Calculated properties

* Ga3Al4N7 (R3m, #160): PET-MAD-S 1.6+D3(BJ) (machine-learned potential) (remark: without LO-TO splitting) highest zone-center phonon frequency 827 cm-1
* NaMg2GaO4 (I-42m, #121): optPBE-vdW calculated band gap 3.07 eV
* rock salt CaO, sheared by +3.6% between the [110] and [001] axes: rigid-ion Morse (force field) energy relative to the unstrained cell 2.509 meV/atom, shear stress 1.643 GPa
* ZrTaAlC (P63mc): GGA-PBEsol lowest optical phonon at the zone centre (negative if imaginary) 64.92 cm⁻¹, resistivity from phonons at 300 K (in the basal plane) 16.26 μΩ cm, resistivity from phonons at 300 K (along c) 18.34 μΩ cm, electron-phonon coupling constant λ 0.227, electrons' mean free path at 300 K 12.01 nm
* PbTaNbO6 (Cm, #8): r2SCAN meta-GGA highest zone-centre vibration of the computed cell 837.9 cm⁻¹, energy of mixing from PbNb2O6 and PbTa2O6 in the C2/m structure -1.170 meV/atom
* WAl (P4/nmm, #129): r²SCAN+SOC density of states within about 0.2 eV of the Fermi level 0.432 states/eV per atom, mean Fermi velocity 4.733 10⁵ m/s
* VW3Se7Te (P3m1, #156): r²SCAN+D3(BJ) (remark: without LO-TO splitting) highest zone-center phonon frequency 359 cm-1
* SnO2 (Fddd, #70): r2SCAN meta-GGA density 6.102 g/cm³, mean distance to the nearest neighbour 2.058 Å, mean distance from Sn to its 6 nearest neighbours 2.066 Å; vs measured: SnO2 (P42/mnm): density = 7 g/cm³ (288 to 298 K)
* NiSiO3 (R3c): GGA-PBEsol net magnetic moment 0.40 μB/atom
* Cd3Zn2Se2Te3 (R3m, #160): GGA-PBEsol volume 29.2 Å³/atom
* FeIr4 (R-3m, #166): DFT-LDA net magnetic moment 0.37 μB/atom
* ZrTiMo2Si2 (P4mm): r2SCAN meta-GGA calculated band gap 0.00 eV
* Ni3PdIn8 (Pm-3m, #221): PBEsol+DMFT largest lasting moment of a d shell in the paramagnet 0.051 μB, largest instantaneous moment of a d shell 0.947 μB, mass enhancement of the quasiparticles 1.109
* GaP (I4mm, #107): GGA-PBEsol elastic constant C13 47.11 GPa, elastic constant C33 125.8 GPa, elastic constant C44 32.92 GPa, Poisson's ratio (Hill average) 0.308, longitudinal speed of sound in a polycrystal 5.443 km/s, transverse speed of sound in a polycrystal 2.867 km/s; vs measured: GaP (F-43m): Poisson's ratio = 0.31 (single crystal), longitudinal speed of sound = 6.33 km/s, transverse speed of sound = 3.75 km/s
* Li3PSe4 (P-43m, #215): r2SCAN meta-GGA calculated band gap 2.40 eV
* LiTaOsGe (F-43m, #216): MS0 hole mass (harmonic mean over directions) 0.459 m_e
* L12 Fe3Ga (Pm-3m), -1% biaxial strain in the (001) plane: r2SCAN meta-GGA volume 12.0 Å³/atom; vs measured: unstrained Fe3Ga (Pm-3m): volume = 12.45 Å³/atom (diffraction)
* FeB (P-6m2, #187), (11-20) in-plane biaxial strain of +1.5%: GGA-PBEsol volume 8.1 Å³/atom; vs measured: unstrained FeB (Pnma): volume = 8.23 Å³/atom (300 K, diffraction)
* Cd6ZnTe7 (R3m, #160): r2SCAN meta-GGA hole mass (harmonic mean over directions) 0.227 m_e
* In5P2As3 (Cm), at 6 GPa: HSE06 hybrid DFT longest distance from In to its first shell of neighbours 2.574 Å, change in volume -7.712 %
* LiI (P-3m1, #164), uniaxially strained by -0.5% along [1-100]: rev-vdW-DF2 energy relative to the unstrained cell 0.032 meV/atom, uniaxial stress, positive in tension -0.059 GPa
* Au2ZnGa2 (P-3m1): optB88-vdW (remark: doubtful: it includes the strain energy of another functional's geometry) formation energy -0.15 eV/atom
* CaGeS2 (Pm, #6): MACE-MPA-0 (machine-learned potential) lowest optical phonon at the zone centre (negative if imaginary) 38.76 cm⁻¹
* Mg2Sn4Te2SSe3 (Cm, #8): HSEsol (remark: doubtful: the k-points may have missed a band edge, or a crossing of bands) calculated smallest direct gap 0.262 eV
* InGaSb2 (P3m1): AM05 volume 31.8 Å³/atom
* Ba2CoGa (R3m, #160), uniaxially strained by -0.5% along [11-20]: r2SCAN meta-GGA volume 35.6 Å³/atom
* LaGa4 (I4/mmm, #139): MACE-MPA-0 (machine-learned potential) (remark: without LO-TO splitting) highest zone-center phonon frequency 220 cm-1
* YInN2 (I41/amd, #141): r2SCAN meta-GGA density 7.005 g/cm³, mean distance to the nearest neighbour 2.313 Å, lattice constant a 4.853 Å, lattice constant c 9.329 Å, mean distance from the Y site to its 6 nearest neighbours 2.408 Å
* GeSi5C2 (P3m1, #156): HSE06 hybrid DFT formation energy 0.40 eV/atom
* LaNiSb (F-43m, #216): PET-OMAD-S (machine-learned potential) bulk modulus 83 GPa
* Al3PAsSb (P3m1, #156): r2SCAN meta-GGA hole mass (harmonic mean over directions) 0.307 m_e
* Ca2CuO3 (Immm), +2% biaxial strain in the (100) plane: CHGNet 0.3.0 (machine-learned potential) lowest optical phonon at the zone centre (negative if imaginary) 120.8 cm⁻¹